Simulation summary

SrCaMnTiO6 (space group P4mm); r2SCAN+U; bulk modulus K 184 GPa
CaCd₂Sb₂ (space group P-3m1); r2SCAN+rVV10; mean atomic volume 28 Å^3/atom; vs measured: volume = 28.44 Å³/atom (diffraction)
Rh₂Cu (space group C2/m); r²SCAN; N_4d(E_F) of Rh in states/(eV·Rh atom) 1.33; N_3d(E_F) of Cu in states/(eV·Cu atom) 0.38
Yb3YS6 (space group P21/m); r²SCAN; Yb–S nearest-neighbor distance 2.63 Å; Y–S nearest-neighbor distance 2.80 Å
Tl₂Cu₂ThTe₄ (space group C2/m); r2SCAN+rVV10; average Tl Bader charge 0.50 e; average Cu Bader charge 0.19 e; average Th Bader charge 1.99 e; average Te Bader charge -0.84 e
Y₂MgAg₆ (space group C2/m); r²SCAN; Y 4d PDOS per atom integrated over occupied states 2.4; barycentre of the filled part of the Y 4d band referenced to the Fermi energy -2.11 eV; Ag 4d PDOS per atom integrated over occupied states 9.8; barycentre of the filled part of the Ag 4d band referenced to the Fermi energy -5.09 eV
SrPt₄Bi₁₂ (space group Im-3); r2SCAN+rVV10; theoretical energy band gap 0.0 eV
Y2MgGa (space group P4/mmm); r²SCAN; bulk modulus K 56 GPa
Na2Zn(CO3)2 (space group R-3); r²SCAN; magnitude of the Zn quadrupole coupling constant 0.055 MHz; highest zero-field quadrupole resonance frequency of the Zn nuclei 0.016 MHz; main component V_zz of the EFG tensor at C 3.07 ×10²¹ V/m²; C quadrupolar asymmetry parameter η_Q 0.00; main component V_zz of the EFG tensor at O -12.9 ×10²¹ V/m²; O quadrupolar asymmetry parameter η_Q 0.99
Cs₂Cu₂MnCl₆ (space group C2/m); r2SCAN+U+rVV10 shifted to the HSE06 gap; n(589 nm, E ⊥ ab) 1.84; real part of the refractive index for E ∥ b at 589 nm 1.87; a-axis refractive index at 589 nm 1.87
LiInAs₂O₇ (space group C2); r2SCAN with spin–orbit coupling; spin-orbit-induced spin splitting in the valence band 0.00 meV; conduction-band spin splitting Δ_c 0.00 meV
Rb5ICl4 (space group C2/m); r2SCAN+rVV10; ΔE_hull 18 meV per atom; cohesive energy 3.24 eV/atom; density ρ 3.08 g/cm^3; energy of formation including the spin-orbit interaction -2.147 eV/atom